Task: estimate the r2SCAN result for orthorhombic Ba$_{2}$Ag$_{3}$Ga (Pmm2).
Answer: volume per atom 29.3 Å^3/atom

Task: estimate the PBEsol result for hexagonal HfZr$_{2}$ (P6/mmm).
Answer: volume per atom 21.8 Å^3/atom

Task: estimate the LDA (VWN) result for SrGeS2 (R-3m).
Answer: electron band mass 0.27 m_0

Task: estimate the PBEsol result for rhombohedral Y$_{2}$SiSe (R$\bar{3}$m).
Answer: Debye temperature (elastic) 334.4 K

Task: estimate the MS0 result for trigonal KGeO$_{6}$I (P312).
Answer: electron band mass 0.62 m_0

Q: What does LDA give for cubic ZrPtGe (F$\bar{4}$3m) (under 6 GPa pressure)?
A: The volume per atom is 18.3 Å^3/atom.
In experiments on ZrPtGe (Pnma) at ambient pressure, the volume is 16.91 Å³/atom (295 K, diffraction).

Task: estimate the PBEsol result for cubic Hf3N4 (I-43d) (+3% uniaxial strain along [110]) (remark: without LO-TO splitting).
Answer: maximum zone-center phonon frequency (no LO-TO splitting) 675 cm⁻¹

Q: What does HSE06 give for rhombohedral KMg$_{4}$Sb$_{3}$ (R$\bar{3}$m)?
A: The calculated smallest direct gap is 1.356 eV.

Q: What does MACE-MPA-0 (machine-learned potential) give for TaW2Mo2 (I4/mmm)?
A: The bulk modulus is 330 GPa.

Q: What does MS-B86bl give for tetragonal Pd$_{2}$AgAl (P4/mmm)?
A: The mean density of states in a window of roughly ±0.2 eV centred on E$_{F}$ is 0.292 states/eV per atom and the ⟨v$_{F}$⟩ is 8.959 10⁵ m/s.

Q: What does r2SCAN+D3(BJ) give for I2Br (C2) (+2% uniaxial strain along [010])?
A: The calculated band gap is 1.37 eV.

Task: estimate the HSE12 result for monoclinic AgAl$_{2}$O$_{3}$I (Cm) (remark: doubtful).
Answer: calculated smallest direct gap 0.610 eV